Computed values

LiRhIn2 [Fm-3m] was studied in DFT (PBEsol), where its lattice constant a equals 6.4255 Å.
Within DFT (PBEsol), wurtzite-type Al0.67Sc0.33N with boron substituted on 8.33% of the cation sites ((0001) film, -1% biaxial strain, one Al28Sc16B4N48 SQS) (remark: not checked against measurements) is found to have a lattice constant a of 3.219 Å and a lattice constant c of 4.962 Å.
Within r2SCAN+rVV10, polar orthorhombic (Pca21) HfO2 with Y on 12.5% of the cation sites, Ce on 6.25% of the cation sites and compensating vacancies on 3.12% of the O sites (stress-free, one quasi-random Hf26Y4Ce2O62 cell) (remark: the polar phase is strongly distorted) is found to have a lattice constant a of 5.226 Å, a lattice constant b of 5.109 Å and a lattice constant c of 5.120 Å.
Within DFT (r2SCAN), polar o-ZrO2 with 12.5% of the cations replaced by Ga and 3.12% of the O sites left vacant as compensation ((001) film, 0% biaxial strain, one Zr28Ga4O62 SQS) (remark: not checked against measurements; the polar phase is strongly distorted) is found to have a lattice constant a of 5.283 Å, a lattice constant b of 5.054 Å and a lattice constant c of 5.090 Å.
Within DFT (r2SCAN), RhGa3 [P42/mnm] is found to have a lattice constant a of 6.482 Å and a lattice constant c of 6.580 Å. Experiment gives RhGa3 (P42/mnm) a = 6.481, c = 6.527 Å (powder XRD).
Within r2SCAN+rVV10, SrHfO3 perovskite ((110) epilayer with 0% biaxial strain, sp. gr. P-1, pseudocubic a ≤ b) (remark: not checked against measurements) is found to have a lattice constant a of 4.071 Å, a lattice constant b of 4.079 Å, a lattice constant c of 4.075 Å, a volume per formula unit of 67.67 Å³, a mean bond angle at the anions that join octahedra of 157.5 degrees and a largest deviation of a cell angle from 90° of 0.1 degrees.
CsCl-type LiAg was studied in DFT (r2SCAN), where its lattice constant a equals 3.144 Å. In the lab, LiAg (Pm-3m) shows a = 3.174 Å (cubic).
Mg and Sn co-doped wurtzite AlN (4.17% and 4.17% of cation sites, respectively) (unstressed, disorder represented by a single Al44Mg2Sn2N48 quasirandom cell) was studied in hybrid DFT (HSE06) (remark: not checked against measurements), where its lattice constant a equals 3.130 Å and its lattice constant c equals 5.006 Å.
Pca2₁ HfO2 with 6.25% Ce on the cation sites ((111) film, -3% biaxial strain, one Hf30Ce2O64 SQS) was studied in DFT (r2SCAN) (remark: not checked against measurements), where its lattice constant a equals 5.192 Å, its lattice constant b equals 5.012 Å and its lattice constant c equals 5.053 Å.
Pca2_1 Hf0.5Zr0.5O2:(Al,Gd) with 6.25% Al and 6.25% Gd on the cation sublattice and 3.12% charge-compensating V_O on the O sublattice (unstressed, disorder represented by a single Hf14Zr14Al2Gd2O62 quasirandom cell) was studied in r2SCAN+rVV10 (remark: not checked against measurements), where its lattice constant a equals 5.235 Å, its lattice constant b equals 5.056 Å and its lattice constant c equals 5.069 Å.
GaN in the flat-layer P6_3/mmc-type hexagonal structure (planarity imposed), with Zn on 4.17% and Si on 4.17% of cation sites (unstressed, disorder represented by a single Ga44Zn2Si2N48 quasirandom cell) was studied in DFT (PBEsol) (remark: not checked against measurements), where its lattice constant a equals 3.299 Å and its lattice constant c equals 4.710 Å.
Within hybrid DFT (HSE06), Be and Sn co-doped wurtzite AlN (4.17% and 4.17% of cation sites, respectively) (unstressed, disorder represented by a single Al44Be2Sn2N48 quasirandom cell) (remark: not checked against measurements) is found to have a lattice constant a of 3.110 Å and a lattice constant c of 4.979 Å.
MgO in the rock-salt structure with Be occupying 1 of the 16 Mg sites in the cell (epitaxial (001) film, in-plane biaxial strain of +1%, monoclinic Cm, pseudocubic a ≤ b) was studied in r2SCAN+rVV10 (remark: not checked against measurements), where its lattice constant a equals 4.216 Å, its lattice constant b equals 4.216 Å, its lattice constant c equals 4.150 Å, its volume per formula unit equals 18.44 Å³ and its largest deviation of a cell angle from 90° equals 0.2 degrees.
Within DFT (PBEsol), Heusler Au2ZrIn [Fm-3m] is found to have a lattice constant a of 6.719 Å. Experiment gives Au2ZrIn (Fm-3m) a = 6.73 Å (diffraction).
rutile-phase TiO2 ((110) film at -2% biaxial strain, space group Imma, the ideal rutile cell's axes a ≤ b) was studied in DFT (LDA) (remark: not checked against measurements), where its lattice constant a equals 4.532 Å, its lattice constant b equals 4.532 Å, its lattice constant c equals 2.861 Å, its volume per formula unit equals 29.36 Å³ and its largest deviation of a cell angle from 90° equals 1.8 degrees.
Within DFT (PBEsol), Li and Al co-doped wurtzite ZnO (25% and 25% of cation sites, respectively) (unstressed, disorder represented by a single Zn24Li12Al12O48 quasirandom cell) (remark: not checked against measurements) is found to have a lattice constant a of 3.166 Å and a lattice constant c of 5.051 Å.
Within DFT (LDA), rutile TiO2–SnO2 with (001) superlattice ordering (1 and 3 cation planes in turn, stress-free, space group Cmmm, the ideal rutile cell's axes a ≤ b) (remark: not checked against measurements) is found to have a lattice constant a of 4.680 Å, a lattice constant b of 4.680 Å, a lattice constant c of 3.133 Å, a volume per formula unit of 34.31 Å³ and a largest deviation of a cell angle from 90° of 0.1 degrees.
Within DFT (PBEsol), zinc blende AlN co-doped with 8.33% Ca and 8.33% Si on the cation sites (unstressed, disorder represented by a single Al40Ca4Si4N48 quasirandom cell) (remark: not checked against measurements) is found to have a lattice constant a of 4.425 Å.
Within DFT (LDA), zincblende AlN containing substitutional Hf (8.33 at.%, cation basis) and C (8.33 at.%, anion basis) (unstressed, disorder represented by a single Al44Hf4C4N44 quasirandom cell) (remark: not checked against measurements) is found to have a lattice constant a of 4.402 Å.
Within DFT (LDA), Zn and V co-doped wurtzite AlN (8.33% and 4.17% of cation sites, respectively) (unstressed, disorder represented by a single Al42Zn4V2N48 quasirandom cell) (remark: not checked against measurements) is found to have a lattice constant a of 3.101 Å and a lattice constant c of 4.966 Å.
Within DFT (PBEsol), sphalerite-structure Ga0.75Sc0.25N:Gd (12.5 at.% of cations) (unstressed, disorder represented by a single Ga30Sc12Gd6N48 quasirandom cell) (remark: not checked against measurements) is found to have a lattice constant a of 4.681 Å.
Within DFT (r2SCAN), AlN in the flat-layer P6_3/mmc-type hexagonal structure (planarity imposed), with Mg on 25% and Ta on 12.5% of cation sites (film constrained in plane to the (0001) net of the wurtzite phase, equibiaxial strain +2%, alloy modeled by one Al30Mg12Ta6N48 SQS) (remark: not checked against measurements) is found to have a lattice constant a of 3.286 Å and a lattice constant c of 4.383 Å.
Within DFT (r2SCAN), a random bcc W0.5Mo0.5 alloy is found to have a lattice constant a of 3.160 Å, a mean Mo-Mo bond length of 2.735 Å, a mean Mo-W bond length of 2.736 Å and a mean W-W bond length of 2.739 Å.
Within r2SCAN+rVV10, polar orthorhombic (Pca21) HfO2 with Sn on 6.25% of the cation sites ((111) film at +2% biaxial strain, one quasi-random Hf30Sn2O64 cell) (remark: not checked against measurements) is found to have a lattice constant a of 5.296 Å, a lattice constant b of 5.053 Å and a lattice constant c of 5.076 Å.